formula, space group, case, functional, remark, result, experimental value
LaPtSi, Fdd2, -, r2SCAN, -, lattice parameter along the a axis 6.040 Å; b lattice parameter 6.044 Å; cell length c 14.60 Å; mass density 9.024 g/cm3; average nearest-neighbor distance ⟨d_NN⟩ 2.695 Å; average distance between Pt and its 3 nearest neighbours 2.450 Å, -
TaMo2, I4/mmm, -, r2SCAN+rVV10, -, DOS near E_F (about ±0.4 eV) 0.440 states/eV per atom, -
monoclinic AlNbO4, -, -, OFR2, -, calculated largest energy gap near the Fermi level 3.635 eV; calculated ε(lowest unoccupied) − ε(highest occupied) 3.635 eV, -
CoAs2O6, P-31m, "(10-11) surface, 12.1 Å film", PBEsol, not the ground state, CBM depth below vacuum 5.75 eV, -
CdHgC4N4S4, I-4, "P_S defect, dopant: P, 8.33%", HSE06, doubtful, calculated largest energy gap near the Fermi level 1.854 eV, undoped CdHgC4N4S4 (I-4): band gap 3.27 eV
Ag3PtF7, Cm, "Pt_Ag[0] defect (8-fold site), 33-atom host supercell", PBEsol, -, total magnetization of the cell 0.967 μ_B; largest local spin magnetic moment μ_spin 0.359 μ_B, -
ordered Ba0.5Sr0.125Ca0.375, P4/mmm, "Na_Sr defect, 1-in-4 replacement", optB88-vdW, -, DOS near E_F (about ±0.4 eV) 1.402 states/eV per atom, -
Ca5Zn4Ga, P4/mmm, "(101) face, film thickness 10.6 Å", vdW-DF, -, DOS near E_F (about ±0.2 eV) 0.553 states/eV per atom, -
Pb8S5Se3, P-1, "neutral Pb-on-Se antisite (site 2 of 2), 32-atom cell, from the pure elements", r2SCAN, doubtful, E_form 3.14 eV, -
Co2PtNi4, Imm2, "(100) face, film thickness 6.3 Å", WC, doubtful: it includes the strain energy of another functional's geometry, E_surf 2.82 J m⁻², -
YNb2Ru3, P4/mmm, -, PET-OMAD-S (machine-learned potential), -, wavenumber of the lowest-lying optical phonon at the Brillouin zone centre (negative if imaginary) 72.69 1/cm, -
Fr2PdH6, Fm-3m, "(110) face, film thickness 6.4 Å", PBEsol, -, E_surf 0.15 J m⁻², -
CaGaAlS4, Cmcm, "V_S[0] defect (4-fold site), 56-atom host supercell", HSE06, -, calculated largest energy gap near the Fermi level 2.490 eV; calculated ε(lowest unoccupied) − ε(highest occupied) 2.490 eV, -
Ag3PS4, Pmn21, "Nb_Ag defect (site 1 of 2), 1-in-12 replacement", r2SCAN+D3(BJ), -, substitution energy 0.58 eV, -
TiTe, I41md, "N_i[0] defect, supercell size: 36 atoms, chemical potential limit: Ti-rich", HSE06, doubtful: it includes the strain energy of another functional's geometry, E_form -0.42 eV, -
Ba2CPNBr2, Cm, -, r2SCAN50, -, calculated VBM–CBM gap 6.01 eV, -
Sc6In2O, Fm-3m, "(111) face, film thickness 20.5 Å", SG4, -, DOS near E_F (about ±0.2 eV) 1.196 states/eV per atom, -
RuCo5Ni4, Pm, -, vdW-DF2, doubtful: it includes the strain energy of another functional's geometry, formation enthalpy 0.10 eV atom⁻¹, -
Ni3Cu3S8, R-3m, -, r2SCAN, -, lattice parameter along the a axis 6.776 Å; cell length c 16.59 Å, -
Cr8Ru5, -, "(10-11) film, about 8 Å thick", LDA, -, electron work function 4.77 eV, -
LaCu2Zn4, I4/mmm, "(101) surface, 12.1 Å film", r2SCAN+D3(BJ)+SOC, -, DOS near E_F (about ±0.2 eV) 0.461 states/eV per atom, -
Ti3AuAl2, P4/mmm, "(110) surface, 8.0 Å film", r2SCAN, -, DOS near E_F (about ±0.2 eV) 1.158 states/eV per atom, -
delafossite AgInO2, R-3m, "Bi_Ag defect, 1-in-7 replacement", PBEsol, -, substitution energy 0.25 eV, -
FrRbCu2Te2, Cm, "(010) face, film thickness 6.5 Å", r2SCAN, -, E_vac − E_VBM 3.86 eV, -
Ba3RuN3, P63/m, "(0001) face, film thickness 8.2 Å", PBEsol, -, electron work function 2.50 eV, -
Ca2Pt4CuSi3, P-4m2, "Ca_Si[0] defect (4-fold site), 30-atom host supercell", HSE06, -, DOS near E_F (about ±0.4 eV) 0.347 states/eV per atom, -
SrPtAl2, R-3m, -, PET-OMat-S (machine-learned potential), -, formation enthalpy -0.73 eV atom⁻¹, -
Mn2FePdNi2, P4mm, "(110) surface, 3.9 Å film", r2SCAN, -, DOS near E_F (about ±0.2 eV) 0.641 states/eV per atom; largest local spin magnetic moment μ_spin 4.229 μ_B, -
Ba3Pd2Zn4, C2/m, "Mg_Zn defect (next to 1 Pd and 2 Zn), 1-in-12 replacement", r2SCAN, -, substitution energy 0.46 eV, -
Rh2Ni3, Immm, "(001) surface, 12.8 Å film", HSE12s, -, calculated VBM–CBM gap 0.00 eV, -
Cs2Se, -, "(010) surface slab, around 10 Å in thickness", HSE06, -, calculated direct band gap 2.493 eV, -
Pb4SnS4Te, R3m, "(11-20) face, film thickness 4.2 Å", rSCAN, -, CBM depth below vacuum 3.19 eV, -